Computed values

mu-Nb7Fe6 was studied in r2SCAN, where its a-axis length equals 4.966 angstrom, its unit-cell parameter c equals 27.50 angstrom, its density equals 8.358 g/cm^3, its average distance from each atom to its closest neighbor equals 2.587 angstrom and its shortest interatomic distance equals 2.434 angstrom.
In experiments on SrFeO3 (Pm-3m), the bulk modulus is 146 GPa. cubic perovskite SrFeO3 (Pm-3m) was studied in HSE06, where its compression modulus equals 168 GPa.
Within r2SCAN, a substitutional carbon impurity at the boron site (C_B) in NbPtB (No. 63) (1 in 10) is found to have a D(E) averaged from about 0.4 eV below to about 0.4 eV above E_F of 0.378 states/eV per atom.
Within r2SCAN, a substitutional zirconium impurity at the titanium site (Zr_Ti) in WTiC2 (No. 25) (1 in 8) is found to have an a-axis length of 2.794 angstrom, a b-axis lattice constant of 2.969 angstrom, a unit-cell parameter c of 5.196 angstrom, a mean dopant-site bond length (CN = 6) of 2.320 angstrom and a ΔV_atom/V_atom of 1.548 %.
Within DSH, a substitutional titanium impurity at the magnesium site (Ti_Mg) in cubic Mg2Ge (1 in 32) (remark: doubtful) is found to have a calculated energy of the lowest unoccupied state relative to the highest occupied state of 0.185 eV.
MgCdZn2SeS3 (No. 8) was studied in PBEsol, where its E_form equals -0.84 eV per atom.
Within r2SCAN, Na substituting for Ca in Ba3CaAu (R-3m) (1 in 7) is found to have a D(E) averaged from about 0.4 eV below to about 0.4 eV above E_F of 1.231 states/eV per atom.
Nb10AgAu (No. 12) was studied in PET-MAD-S 1.6 (machine-learned potential), where its E_form equals 0.04 eV per atom.
Within rVV10, a sheet of CrS2 (R3m) (3 layers) (remark: doubtful) is found to have an ionization energy of 5.69 eV.
Ti2FeIn (110) (No. 123) (4.1 Å film) was studied in PBEsol, where its surface energy equals 1.67 J m-2.
AgCdAlTe3 (Cm) was studied in PBEsol, where its E_form equals -0.31 eV per atom.
Within HSE06, Ga3AlP2As2 (No. 6) is found to have an average volume per atom of 21.6 Å³/atom.
A sheet of ScAgP2Se6 (P-31c) (4 layers) was studied in MACE-MPA-0+D3(BJ) (machine-learned potential), where its cleavage energy equals 0.40 J m-2.
Zn4Al3 (No. 176) was studied in PBEsol, where its D(E) averaged from about 0.4 eV below to about 0.4 eV above E_F equals 0.338 states/eV per atom.
Within HSE06, a substitutional yttrium impurity at the lanthanum site (Y_La) in Rb2AcLaSe4 (No. 10) (1 in 4) (remark: doubtful: it includes the strain energy of another functional's geometry) is found to have a substitutional energy of 0.37 eV.
Neutral lithium in an interstitial position (Li_i) in MgCuSb (No. 36) (24-atom cell) was studied in r2SCAN, where its D(E) averaged from about 0.4 eV below to about 0.4 eV above E_F equals 0.179 states/eV per atom.